According to PBEsol, the orthorhombic C2 Ru1 (100) surface [Pmmn, No. 59] (6.4 Å thick film) has a calculated bandgap energy of 0.00 eV. According to LDA, a two-dimensional structure of orthorhombic Al1 Ga2 N3 [Fmm2, No. 42] (1L) has a calculated bandgap energy of 2.69 eV. In the lab, Al1 Ga2 N3 (alloy, P63mc) shows a band gap of 4.09 eV (film, photoluminescence peak). According to LDA, a two-dimensional structure of monoclinic S2 Se2 Sn1 V1 [Pm, No. 6] (2-layer) has a calculated bandgap energy of 0.00 eV. According to HSE06@PBE, a two-dimensional structure of α-tin(II) selenide (1L) has a calculated bandgap energy of 1.45 eV. As measured, SnSe (alpha phase, Pnma) has a band gap of 1.4 eV (few layers, film, 6 layers, 4.2 K, scanning tunneling spectroscopy). At the HSE06@PBE level, monoclinic ordered SnSe1.25S0.75 [Cm, No. 8] shows a calculated bandgap energy of 1.02 eV. At the HSE06@PBE level, chalcopyrite silver aluminum diselenide shows a calculated bandgap energy of 2.20 eV. In experiments on AgAlSe2 (I-42d), the band gap is 2.55 eV. At the HSE06@PBE level, the orthorhombic Al3 As1 P2 (100) surface [Imm2, No. 44] (7.8 Å thick film) shows a calculated bandgap energy of 2.05 eV. According to optB88-vdW, the hexagonal N3 Nb1 Ta2 (10-10) surface [P-62m, No. 189] (4.5 Å thick film) has a calculated bandgap energy of 0.00 eV. At the HSE06@PBE level, the rock-salt lead(II) selenide (110) surface [Fm-3m, No. 225] (13.1 Å thick film) shows a calculated bandgap energy of 1.15 eV. Measurements on bulk PbSe (Fm-3m) find a band gap of 0.27 eV (powder, diffuse reflectance). According to PBE, trigonal C7 N1 Nb8 [P-3m1, No. 164] has a calculated bandgap energy of 0.00 eV. According to PBEsol, the (11-20) surface of Sc2V [P-6m2] (11.7 Å film) has a calculated bandgap energy of 0.00 eV. According to PBE, the (110) surface of Fe3Si [Fm-3m] (7.9 Å film) has a calculated bandgap energy of 0.00 eV. As measured, bulk Fe3Si (Fm-3m) has a band gap of 0 eV (metallic, no gap). According to HSE06@PBE, Li2CS3 [C2/c] has a calculated bandgap energy of 2.56 eV. At the LDA level, the orthorhombic Cd1 Hg1 Te3 Zn1 (100) surface [Imm2, No. 44] (4.5 Å thick film) shows a calculated bandgap energy of 1.77 eV. According to LDA, WTaGeSi3 [P4mm] has a calculated bandgap energy of 0.00 eV. According to HSE06, ScAlB2N4 [Pm] has a calculated bandgap energy of 3.55 eV. According to PW91, the wurtzite tin monocarbide (10-10) surface (d_slab = 15.4 Å, hydrogen termination) has a calculated bandgap energy of 1.73 eV. At the PBE+D3(BJ) level, SrCaSbI [P4/mmm] shows a calculated bandgap energy of 0.00 eV. According to r2SCAN, T′-lanthanum copper oxide has a calculated bandgap energy of 0.00 eV. According to r2SCAN+rVV10, a two-dimensional structure of rhombohedral molybdenum(IV) sulfide (4-layer) has a calculated bandgap energy of 0.98 eV. At the LDA level, In4GaP3As2 [Cm] shows a calculated bandgap energy of 0.00 eV. According to PBEsol, Al4NiAg3 [R-3m] has a calculated bandgap energy of 0.00 eV. According to HSE06, the (110) surface of MgZnO2 [P4/mmm] (8.6 Å film) has a calculated bandgap energy of 2.77 eV. In the lab, Mg0.5Zn0.5O (alloy) shows a band gap of 4.5 eV (film). According to PBE, a (001)-oriented film of Ag2 Au3 (thickness ≈ 7 Å, indexed as {110} in the underlying cubic cell, Cd substituted for the outermost Ag) has a calculated bandgap energy of 0.00 eV.